InAl2PAs2 (No. 119), at 1 GPa
functional: PBEsol
lowest optical-branch frequency at the BZ center (negative for an imaginary mode): 60.62 cm^-1

ordered Ba0.5Sr0.5TiO3 (No. 99)
functional: PBE
remark: doubtful
directionally averaged hole effective mass (harmonic mean): 1.276 m₀

GaInBN3 (No. 156)
functional: MACE-MPA-0 (machine-learned potential)
remark: without LO-TO splitting
ω_max(Γ): 1035 cm^-1

CaF2-type NiSi2
functional: PBE
C44: 68.74 GPa

CaTiB4C4 (No. 83), -1% isotropic strain within the (001) plane
functional: PET-OMat-S (machine-learned potential)
average volume per atom: 9 Å³/atom

ordered Sr0.5Ca0.5F2 (No. 123)
functional: PBE
lowest optical-branch frequency at the BZ center (negative for an imaginary mode): 130.8 cm^-1
one-third of the trace of the high-frequency dielectric tensor: 2.238
n_∞ (orientational average): 1.496
birefringence n_∥ − n_⊥ relative to the optic axis: 0.000

SnSi2Ge3 (No. 119)
functional: GFN1-xTB (tight binding)
average volume per atom: 25 Å³/atom

ordered Na0.5Li0.5NbO3 (No. 146), -0.8% isotropic strain within the (0001) plane
functional: PBE
out-of-plane strain normal to (0001): 0.423 %

Sn2SbBr (No. 187)
functional: r2SCAN
Voigt–Reuss–Hill shear modulus: 14.64 GPa
Young's modulus (Voigt–Reuss–Hill average): 38.69 GPa
C11: 51.44 GPa
C12: 24.95 GPa
C13: 27.91 GPa
C33: 62.16 GPa

ZrNb2TaSi8 (No. 21), +1.2% isotropic strain within the (001) plane
functional: PET-OMAD-S (machine-learned potential)
strain energy per atom: 5.102 meV per atom
avg. in-plane stress (+ = tension): 4.491 GPa

h-BN (No. 194), -1.2% isotropic strain within the (0001) plane
functional: LDA
average volume per atom: 9 Å³/atom
lab value: unstrained BN (P63/mmc): volume = 9.04 Å³/atom (diffraction)

InGa3Al2N6 (Cm)
functional: PBEsol
electron band mass: 0.19 m₀

berlinite AlPO4 (P3221)
functional: PBE
formation energy: -2.6 eV atom⁻¹
lab value: formation enthalpy = -1734 kJ/mol (berlinite, hexagonal, 298 K)

SrCaZr2O6 (P4/mmm)
functional: r2SCAN
remark: doubtful
directionally averaged hole effective mass (harmonic mean): 1.283 m₀

AgSn2 (No. 225)
functional: revPBE
remark: without LO-TO splitting
ω_max(Γ): 117 cm^-1

TiMo (Cmmm)
functional: PBEsol
lowest optical-branch frequency at the BZ center (negative for an imaginary mode): 175.4 cm^-1